Formula, Space group, System, experiment, Functional, Remark, Result
WPtSi4, Cmce, -, -, r2SCAN meta-GGA, -, energy of formation -0.2 eV/atom
Cs₇In₇Al₂S₁₆, "P1, triclinic", -, -, r²SCAN+rVV10, -, shear modulus 12 GPa; Young's modulus 31 GPa
Ba4HfO6, R-3c, -, -, r2SCAN meta-GGA, -, volume 18 Å³/atom
AgNpO₄, "Cmmm, orthorhombic", -, -, HSE06 hybrid DFT, -, calculated least direct gap 1.53 eV
LiNi₇Mo₈O₃₂, "C2, monoclinic", -, -, r2SCAN meta-GGA, -, density 5.63 g/cm³; energy above competing phases 13 meV/atom; cohesive energy 5.39 eV/atom; states at Fermi level 0.22 per eV per atom
In₂GaAlAs₄, "R3m, rhombohedral", -, -, r²SCAN+rVV10, -, net moment 0.0 μB/atom
ScTiNb₂C₃N, "P2₁/m, monoclinic", -, -, r2SCAN meta-GGA, -, net moment 0.0 μB/atom
TaMo3Se2S6, Pmm2, -, -, r²SCAN+rVV10, -, density 5.97 g/cm³; energy above competing phases 3 meV/atom; cohesive energy 5.17 eV/atom; states at Fermi level 0.21 per eV per atom
YB₃O₆, "C2/c, monoclinic", (010) slab, -, r²SCAN+rVV10, -, surface energy 0.8 J/m2
La3InTh2N4, P63/mmc, (10-18) surface, -, r2SCAN meta-GGA, -, work function 2.5 eV
Be₃₁InPTe₃₁, "P1, triclinic", -, -, HSE06 hybrid DFT, -, net moment 0.0 μB/atom
SrCa6Zn8Os(CO3)16, R-3, -, -, r2SCAN meta-GGA, -, shear modulus 42 GPa; Young's modulus 112 GPa
GaTi₄O₃, "P3̄m1, trigonal", -, -, r2SCAN meta-GGA, -, volume 13 Å³/atom
PbHf₄Zr₃O₁₆, "P1, triclinic", -, -, HSE06 hybrid DFT, -, calculated band gap with spin-orbit coupling 3.86 eV
K₂BaSiTe₄, "I4̄2m, tetragonal", (100) slab, -, r²SCAN+rVV10, -, surface energy 0.3 J/m2
VO[BO₂F(OH)], "P1̄, triclinic", (2̄21) slab, -, r²SCAN+U+rVV10, perhaps lowered by a distortion, surface energy 0.3 J/m2
tetragonal InTe, I4/mcm, -, density 6.29 g/cm³ (298 K), r²SCAN+rVV10, -, density 6.28 g/cm³; energy above competing phases 67 meV/atom; cohesive energy 2.95 eV/atom; states at Fermi level 0.02 per eV per atom
Li₄RuH₆, "P4/mnc, tetragonal", -, -, HSE06 hybrid DFT, -, calculated least direct gap 3.97 eV
Li₂BaMg₆Ti₆O₂₀, "R3̄, rhombohedral", neutral oxygen vacancy, -, r²SCAN+U, -, change of the net moment by a vacancy 0.00 μB
BaSc₂Te₄, "P2/m, monoclinic", -, -, an optimally tuned hybrid (PBE-based), -, tuned share of exact exchange at short range 34.5 %; spread of the Wannier function that it's tuned on 3.20 Å²
InGaSbAs, Pna21, -, -, HSE06 hybrid DFT, -, volume 28 Å³/atom
Sr₂Si₃O₈, "P2₁/c, monoclinic", -, -, r2SCAN meta-GGA, -, hole self-trapping energy 1.37 eV; depth of the self-trapped hole's level 2.99 eV; depth of the level of a hole self-trapped on O 2.99 eV
V₂SiO₄, "Imma, orthorhombic", -, -, r2SCAN meta-GGA, -, density 4.61 g/cm³; energy above competing phases 15 meV/atom; cohesive energy 6.21 eV/atom
Be₈BCl₃F₁₆, "Imm2, orthorhombic", -, -, r2SCAN meta-GGA, -, net moment 0.0 μB/atom
Ca₃WO₆, "R3, rhombohedral", -, "Ca3WO6 (P21/c): static permittivity 15.3 (polycrystal, microwave dielectric measurement)", r²SCAN+U, -, static permittivity 15
LaSiC6, P6/mmm, (0001) surface, -, r²SCAN+D4, -, surface energy 0.2 J/m2
K₂Ba₂O₃, "R3̄m, rhombohedral", -, -, r²SCAN+rVV10, -, energy of formation -2.1 eV/atom
YCu₃Ti₄O₁₂, "Im3̄, cubic", -, -, r²SCAN+U, -, shear modulus 108 GPa; Young's modulus 281 GPa
Ti₃Ta₃Ru₈Sn₂, "Pm3̄m, cubic", -, -, r²SCAN+rVV10, -, density 11.81 g/cm³; energy above competing phases 82 meV/atom; cohesive energy 6.78 eV/atom; states at Fermi level 0.86 per eV per atom
ZrGa2Si, Cmcm, (041) surface, -, r2SCAN meta-GGA, -, work function 4.3 eV
Tl2VF7, Fd-3m, -, -, r2SCAN meta-GGA, -, energy of formation -2.6 eV/atom
KGaTa3WTe4, Immm, -, -, r²SCAN+rVV10, -, net moment 0.0 μB/atom